DFT-r2SCAN predicts that Ta₄Mo₃ (space group C2/m, #12) (under biaxial strain of +0.5% in the (001) plane) has a lattice constant a of 10.39 Å, a lattice constant b of 3.241 Å, a lattice constant c of 7.134 Å, a density of 14.11 g/cm³, a mean distance to the nearest neighbour of 2.757 Å and a shortest distance from Mo to its first shell of neighbours of 2.744 Å.
HSE12s gives wurtz-stannite AgCd₂GaS₄ (-2.4% uniaxial strain parallel to [001]) a theoretical band gap of 2.44 eV. In experiments on unstrained AgCd2GaS4 (Pmn21), the band gap is 2.28 eV (single crystal, 297 K, optical absorption edge).
LAK gives La₅Ag₄Cd (space group P4/mmm, #123) a density of states within about 0.2 eV of the Fermi level of 0.968 states/eV per atom.
MACE-MPA-0 (machine-learned potential) gives Ta₄VPd (space group Amm2, #38) (+2% uniaxial strain parallel to [100]) an energy relative to the unstrained cell of 2.374 meV/atom and a uniaxial stress, positive in tension of 2.256 GPa.
PET-MAD-S 1.6 (machine-learned potential) predicts that MoCo₂Ti (space group I4̄m2, #119) (P = 10 GPa) has an enthalpy relative to the I4/mmm structure of 87.70 meV/atom.
DFT (LDA) predicts that cubic PuAl₃ has a density of states within about 0.4 eV of the Fermi level of 1.072 states/eV per atom, a shear modulus (Hill average) of 72.08 GPa, a Young's modulus (Hill average) of 171.2 GPa, a largest spin moment on one atom of 4.742 μB, a Poisson's ratio (Hill average) of 0.188 and a longitudinal speed of sound in a polycrystal of 5.018 km/s.
DFT-PBEsol predicts that Hf2GeSiO8 (space group I-4) (+0.5% biaxial strain in the (001) plane) has a theoretical band gap of 4.46 eV.
PET-OMat-S+D3(BJ) (machine-learned potential) predicts that MgZn₇S₈ (space group I4̄2m, #121) has an elastic constant C44 of 42.89 GPa, a Poisson's ratio (Hill average) of 0.317, a longitudinal speed of sound in a polycrystal of 5.436 km/s, a transverse speed of sound in a polycrystal of 2.815 km/s and an elastic Debye temperature of 346.8 K.
DFT-HSE06 gives Hf₃MnPd₁₂ (space group P4/mmm, #123) ([001], [110] shear strain component = +4.5%) (remark: doubtful: the result may have an error that comes from the set-up or the analysis) a largest spin moment on one atom of 4.556 μB.
MACE-MPA-0 (machine-learned potential) predicts that Mn₂RuGa (space group P4/mmm, #123) (P = 2 GPa) (remark: doubtful: it relaxed to a cell whose proportions differ from the given one's by over 8%) has a volume of 13.5 Å³/atom.
DFT-r2SCAN predicts that LaErNi₄Ga₂ (space group P6̄m2, #187) has a density of states within about 0.2 eV of the Fermi level of 0.827 states/eV per atom, a spin polarisation near the Fermi level of -29.12 % and a largest spin moment on one atom of 2.890 μB.
HSE06+BSE predicts that SrPbHf₂O₆ (space group Imm2, #44) (under biaxial strain of +1.5% in the (100) plane) has a reflectance at 589 nm of 16.75 % and a refractive index at 589 nm of 2.386.
DFT-PBEsol predicts that NiIr₂Cu₃ (space group Pmmm, #47) (remark: without LO-TO splitting) has a highest zone-center phonon frequency of 248 cm-1.
DFT-r2SCAN gives CrRh₅ (space group P4/mmm, #123) (+1.2% uniaxial strain parallel to [100]) a density of states within about 0.2 eV of the Fermi level of 1.101 states/eV per atom, an energy relative to the unstrained cell of 2.369 meV/atom and a uniaxial stress, positive in tension of 4.969 GPa.
DFT-HSE06 gives SnGeO₄ (space group Cmmm, #65) (under biaxial strain of -2.4% in the (100) plane) a theoretical smallest direct gap of 3.372 eV.
PET-MAD-S 1.6 (machine-learned potential) gives La₄AsPTe₂ (space group Pmm2, #25) (under biaxial strain of -2% in the (001) plane) an energy relative to the unstrained cell of 8.453 meV/atom and a mean in-plane stress, positive in tension of -2.235 GPa.
EAM (force field) gives TaMoCo (space group I4mm, #107) (remark: doubtful: it relaxed to a cell whose proportions differ from the given one's by over 8%; without LO-TO splitting) a highest zone-center phonon frequency of 215 cm-1.
DFT-r2SCAN gives PbCaSn₂O₆ (space group P4/mmm, #123) a theoretical band gap of 2.43 eV.
DFT-PBEsol gives Ta₃W₂Mo₃ (space group Pmmm, #47) a formation energy of -0.13 eV/atom.
DFT-PBEsol predicts that NbCd₃ (space group Pm3̄m, #221) has a volume of 19.0 Å³/atom. Experiment gives NbCd3 (Pm-3m) a volume of 18.72 Å³/atom (diffraction).
MACE-MPA-0 (machine-learned potential) predicts that Ir₅CuAl₄ (space group P4/mmm, #123) has a volume of 13.5 Å³/atom.
DFT-HSE06 gives ZrTiPt₂Si₂ (space group P4̄m2, #115) a theoretical band gap of 1.81 eV.
DFT-PBEsol predicts that BaVAsO₆ (space group P3̄1c, #163) has a volume of 13.8 Å³/atom.
DFT-PBEsol predicts that TaWNb₂Si₄P₄ (space group I4mm, #107) has a volume of 14.6 Å³/atom.
DFT-r2SCAN gives Hf₂Mn₂N (space group Cmmm, #65) (cell parameters taken from Hf₂Ti₂N) a net magnetic moment of 1.29 μB/atom.
DFT-PBEsol gives Y₈P₄TeSe₃ (space group Imm2, #44) (P = 1 GPa) a density of states within about 0.4 eV of the Fermi level of 0.356 states/eV per atom.
AM05 gives LaPtPb2Si (space group I4mm) a volume of 24.1 Å³/atom.
PET-OMat-S (machine-learned potential) gives Cr₅W₄ (space group P3̄m1, #164) a shear modulus (Hill average) of 119.4 GPa, a Young's modulus (Hill average) of 310.4 GPa, an elastic constant C11 of 412.7 GPa, an elastic constant C12 of 174.4 GPa, an elastic constant C13 of 188.9 GPa and an elastic constant C33 of 399.1 GPa.
r²SCAN+D3(BJ) predicts that 1T-TiSe₂ (4 GPa, relaxed from P3̄c1) has a volume of 20.0 Å³/atom. Experiment gives TiSe2 (P-3m1) at ambient pressure a volume of 21.80 Å³/atom (diffraction).
PBEsol+DMFT gives Cs₂NiRhS₄ (space group P2/c, #13) a largest lasting moment of a d shell in the paramagnet of 0.672 μB, a largest instantaneous moment of a d shell of 1.215 μB and a mass enhancement of the quasiparticles of 1.963.
DFT-r2SCAN predicts that RbCrI₃ (space group C2/m, #12) has a largest spin moment on one atom of 3.834 μB.
DFT-PBEsol gives TaW₃Mo₄Ru₄Pt₄ (space group Immm, #71) (under biaxial strain of -4.5% in the (001) plane) a volume of 14.1 Å³/atom.